First-principles data

Compound, Space group, Functional, Remark, Result, experiment
Ba3 In1 S6 Y1, R3̄c, r2SCAN+rVV10, -, phonon cut-off frequency ν_max 317 1/cm; arithmetic mean of the phonon frequencies 163 1/cm; Debye temperature from the mean lattice vibrational frequency 313 K; maximum phonon gap width Δω_max 0 1/cm; energy of zero-point lattice vibrations 30.3 meV/atom; gravimetric heat capacity at constant volume (298 K) 0.319 kJ/(kg K), -
AgAuGa2O4, P-6m2, DFT (r2SCAN), "may be too low, without LO-TO splitting", phonon cut-off frequency ν_max 707 1/cm, -
Ru1 Sn2, I4/mcm, DFT (r2SCAN), -, phonon cut-off frequency ν_max 229 1/cm; arithmetic mean of the phonon frequencies 126 1/cm; Debye temperature from the mean lattice vibrational frequency 242 K; maximum phonon gap width Δω_max 0 1/cm; energy of zero-point lattice vibrations 23.5 meV/atom; gravimetric heat capacity at constant volume (298 K) 0.214 kJ/(kg K), -
Zn2P2S7, C2, DFT (r2SCAN), -, phonon cut-off frequency ν_max 630 1/cm; maximum longitudinal phonon frequency at the Gamma point 628 1/cm; arithmetic mean of the phonon frequencies 262 1/cm; Debye temperature from the mean lattice vibrational frequency 502 K; maximum phonon gap width Δω_max 54 1/cm; energy of zero-point lattice vibrations 48.7 meV/atom, -
F2 H4 N2 Sn1, C2/m, r2SCAN+rVV10, -, phonon cut-off frequency ν_max 3514 1/cm; maximum longitudinal phonon frequency at the Gamma point 3514 1/cm; arithmetic mean of the phonon frequencies 976 1/cm; Debye temperature from the mean lattice vibrational frequency 1872 K; maximum phonon gap width Δω_max 1722 1/cm; energy of zero-point lattice vibrations 181.4 meV/atom, -
Bi1 O4 Y1, P2/c, DFT (r2SCAN), -, phonon cut-off frequency ν_max 662 1/cm; maximum longitudinal phonon frequency at the Gamma point 644 1/cm; arithmetic mean of the phonon frequencies 326 1/cm; Debye temperature from the mean lattice vibrational frequency 625 K; maximum phonon gap width Δω_max 0 1/cm; energy of zero-point lattice vibrations 60.6 meV/atom, -
Hg3 S2 Te1, Cc, r2SCAN+rVV10, "may be too low, without LO-TO splitting", phonon cut-off frequency ν_max 272 1/cm, -
Sr3AsP, P21/c, r2SCAN+rVV10, -, phonon cut-off frequency ν_max 280 1/cm; maximum longitudinal phonon frequency at the Gamma point 280 1/cm; arithmetic mean of the phonon frequencies 130 1/cm; Debye temperature from the mean lattice vibrational frequency 250 K; maximum phonon gap width Δω_max 0 1/cm; energy of zero-point lattice vibrations 24.2 meV/atom, -
Ge1 Mg1 O8 P2, C2/m, DFT (r2SCAN), -, phonon cut-off frequency ν_max 1286 1/cm; maximum longitudinal phonon frequency at the Gamma point 1286 1/cm; arithmetic mean of the phonon frequencies 521 1/cm; Debye temperature from the mean lattice vibrational frequency 1000 K; maximum phonon gap width Δω_max 161 1/cm; energy of zero-point lattice vibrations 97.0 meV/atom, -
Au1 F5 Pd1, P1̄, DFT (r2SCAN), -, phonon cut-off frequency ν_max 614 1/cm; maximum longitudinal phonon frequency at the Gamma point 614 1/cm, -
PrCd, Pm-3m, DFT (r2SCAN), -, phonon cut-off frequency ν_max 126 1/cm; arithmetic mean of the phonon frequencies 79 1/cm; Debye temperature from the mean lattice vibrational frequency 152 K; maximum phonon gap width Δω_max 0 1/cm; energy of zero-point lattice vibrations 14.8 meV/atom; gravimetric heat capacity at constant volume (298 K) 0.194 kJ/(kg K), -
Bi1 Ga2 In1 S6, C2/c, DFT (r2SCAN), -, phonon cut-off frequency ν_max 397 1/cm; maximum longitudinal phonon frequency at the Gamma point 397 1/cm; arithmetic mean of the phonon frequencies 193 1/cm; Debye temperature from the mean lattice vibrational frequency 369 K; maximum phonon gap width Δω_max 9 1/cm; energy of zero-point lattice vibrations 35.8 meV/atom, -
Cu1 In5 S4 Se4, P4̄2m, r2SCAN+rVV10, -, phonon cut-off frequency ν_max 361 1/cm; arithmetic mean of the phonon frequencies 163 1/cm; Debye temperature from the mean lattice vibrational frequency 313 K; maximum phonon gap width Δω_max 54 1/cm; energy of zero-point lattice vibrations 30.3 meV/atom; gravimetric heat capacity at constant volume (298 K) 0.302 kJ/(kg K), -
Al2 As2 Sr1, R3̄m, r2SCAN+rVV10, -, phonon cut-off frequency ν_max 432 1/cm; arithmetic mean of the phonon frequencies 194 1/cm; Debye temperature from the mean lattice vibrational frequency 371 K; maximum phonon gap width Δω_max 93 1/cm; energy of zero-point lattice vibrations 36.0 meV/atom; gravimetric heat capacity at constant volume (298 K) 0.393 kJ/(kg K), -
Ba3InSe4Br, I4/mcm, r2SCAN+rVV10, -, phonon cut-off frequency ν_max 257 1/cm; maximum longitudinal phonon frequency at the Gamma point 257 1/cm; arithmetic mean of the phonon frequencies 104 1/cm; Debye temperature from the mean lattice vibrational frequency 199 K; maximum phonon gap width Δω_max 71 1/cm; energy of zero-point lattice vibrations 19.3 meV/atom, -
Ge2SiO6, C2/c, DFT (r2SCAN), -, phonon cut-off frequency ν_max 1094 1/cm; maximum longitudinal phonon frequency at the Gamma point 1094 1/cm; arithmetic mean of the phonon frequencies 472 1/cm; Debye temperature from the mean lattice vibrational frequency 905 K; maximum phonon gap width Δω_max 150 1/cm; energy of zero-point lattice vibrations 87.8 meV/atom, -
Ca1 Cr1 La1 O6 Ti1, Pc, r2SCAN+U, -, phonon cut-off frequency ν_max 766 1/cm; arithmetic mean of the phonon frequencies 346 1/cm; Debye temperature from the mean lattice vibrational frequency 664 K; maximum phonon gap width Δω_max 130 1/cm; energy of zero-point lattice vibrations 64.4 meV/atom; gravimetric heat capacity at constant volume (298 K) 0.518 kJ/(kg K), -
K2NaAlO3, Cmme, DFT (r2SCAN), -, phonon cut-off frequency ν_max 837 1/cm; maximum longitudinal phonon frequency at the Gamma point 837 1/cm; arithmetic mean of the phonon frequencies 308 1/cm; Debye temperature from the mean lattice vibrational frequency 591 K; maximum phonon gap width Δω_max 121 1/cm; energy of zero-point lattice vibrations 57.3 meV/atom, -
Ca2 Ge1 Pd3, R3̄m, DFT (r2SCAN), -, phonon cut-off frequency ν_max 238 1/cm; arithmetic mean of the phonon frequencies 139 1/cm; Debye temperature from the mean lattice vibrational frequency 266 K; maximum phonon gap width Δω_max 0 1/cm; energy of zero-point lattice vibrations 25.8 meV/atom; gravimetric heat capacity at constant volume (298 K) 0.304 kJ/(kg K), -
Al1 C1 Ti2, R3̄m, DFT (r2SCAN), -, phonon cut-off frequency ν_max 679 1/cm; arithmetic mean of the phonon frequencies 346 1/cm; Debye temperature from the mean lattice vibrational frequency 664 K; maximum phonon gap width Δω_max 169 1/cm; energy of zero-point lattice vibrations 64.4 meV/atom; gravimetric heat capacity at constant volume (298 K) 0.579 kJ/(kg K), "Al1 C1 Ti2 (P63/mmc): Debye temperature 732 K (polycrystal, from elastic constants, ultrasonic speeds of sound)"
KLiPO3F·H2O, P21/c, DFT (r2SCAN), -, phonon cut-off frequency ν_max 3493 1/cm; maximum longitudinal phonon frequency at the Gamma point 3493 1/cm; arithmetic mean of the phonon frequencies 679 1/cm; Debye temperature from the mean lattice vibrational frequency 1303 K; maximum phonon gap width Δω_max 1699 1/cm; energy of zero-point lattice vibrations 126.3 meV/atom, -
Cu2InGaS4, I-42m, DFT (r2SCAN), -, phonon cut-off frequency ν_max 370 1/cm; maximum longitudinal phonon frequency at the Gamma point 364 1/cm; arithmetic mean of the phonon frequencies 203 1/cm; Debye temperature from the mean lattice vibrational frequency 390 K; maximum phonon gap width Δω_max 69 1/cm; energy of zero-point lattice vibrations 37.8 meV/atom, -
Sr2InReO6, P21/c, DFT (r2SCAN), "may be too low, without LO-TO splitting", phonon cut-off frequency ν_max 789 1/cm, -
Ag2 Al2 S3 Te1, C2, DFT (r2SCAN), -, phonon cut-off frequency ν_max 474 1/cm; maximum longitudinal phonon frequency at the Gamma point 474 1/cm; arithmetic mean of the phonon frequencies 204 1/cm; Debye temperature from the mean lattice vibrational frequency 392 K; maximum phonon gap width Δω_max 48 1/cm; energy of zero-point lattice vibrations 38.0 meV/atom, -
Co1 O6 Sr2 U1, P2₁/c, r2SCAN+U, -, phonon cut-off frequency ν_max 727 1/cm; arithmetic mean of the phonon frequencies 280 1/cm; Debye temperature from the mean lattice vibrational frequency 536 K; maximum phonon gap width Δω_max 45 1/cm; energy of zero-point lattice vibrations 52.0 meV/atom; gravimetric heat capacity at constant volume (298 K) 0.368 kJ/(kg K), -
Ga2 Zr1, Cmmm, DFT (r2SCAN), -, phonon cut-off frequency ν_max 261 1/cm; arithmetic mean of the phonon frequencies 158 1/cm; Debye temperature from the mean lattice vibrational frequency 303 K; maximum phonon gap width Δω_max 0 1/cm; energy of zero-point lattice vibrations 29.3 meV/atom; gravimetric heat capacity at constant volume (298 K) 0.308 kJ/(kg K), -
Tl3PO4, P63, DFT (r2SCAN), -, phonon cut-off frequency ν_max 1027 1/cm; maximum longitudinal phonon frequency at the Gamma point 1027 1/cm; arithmetic mean of the phonon frequencies 321 1/cm; Debye temperature from the mean lattice vibrational frequency 616 K; maximum phonon gap width Δω_max 325 1/cm; energy of zero-point lattice vibrations 59.7 meV/atom, -
In2 Pt3, P6₃/mmc, DFT (r2SCAN), -, phonon cut-off frequency ν_max 218 1/cm; arithmetic mean of the phonon frequencies 116 1/cm; Debye temperature from the mean lattice vibrational frequency 223 K; maximum phonon gap width Δω_max 25 1/cm; energy of zero-point lattice vibrations 21.6 meV/atom; gravimetric heat capacity at constant volume (298 K) 0.149 kJ/(kg K), "Debye temperature 254 K (hexagonal Pt3Tl2 type, ceramic, calorimetric, low-temperature heat capacity)"
Ca2 O8 Sn1 Ti2, C2/m, DFT (r2SCAN), -, phonon cut-off frequency ν_max 734 1/cm; maximum longitudinal phonon frequency at the Gamma point 734 1/cm; arithmetic mean of the phonon frequencies 366 1/cm; Debye temperature from the mean lattice vibrational frequency 702 K; maximum phonon gap width Δω_max 0 1/cm; energy of zero-point lattice vibrations 68.0 meV/atom, -
H1 N1 Sr2, R3̄m, DFT (r2SCAN), -, phonon cut-off frequency ν_max 845 1/cm; maximum longitudinal phonon frequency at the Gamma point 843 1/cm; arithmetic mean of the phonon frequencies 300 1/cm; Debye temperature from the mean lattice vibrational frequency 576 K; maximum phonon gap width Δω_max 51 1/cm; energy of zero-point lattice vibrations 55.8 meV/atom, -
Fe1 Ni1 O12 Ta4, Cmmm, r2SCAN+U, -, phonon cut-off frequency ν_max 888 1/cm; arithmetic mean of the phonon frequencies 363 1/cm; Debye temperature from the mean lattice vibrational frequency 696 K; maximum phonon gap width Δω_max 0 1/cm; energy of zero-point lattice vibrations 67.4 meV/atom; gravimetric heat capacity at constant volume (298 K) 0.331 kJ/(kg K), -
Bi2 Mg1 O6 Zr1, R3, DFT (r2SCAN), -, phonon cut-off frequency ν_max 686 1/cm; maximum longitudinal phonon frequency at the Gamma point 686 1/cm; arithmetic mean of the phonon frequencies 300 1/cm; Debye temperature from the mean lattice vibrational frequency 576 K; maximum phonon gap width Δω_max 38 1/cm; energy of zero-point lattice vibrations 55.9 meV/atom, -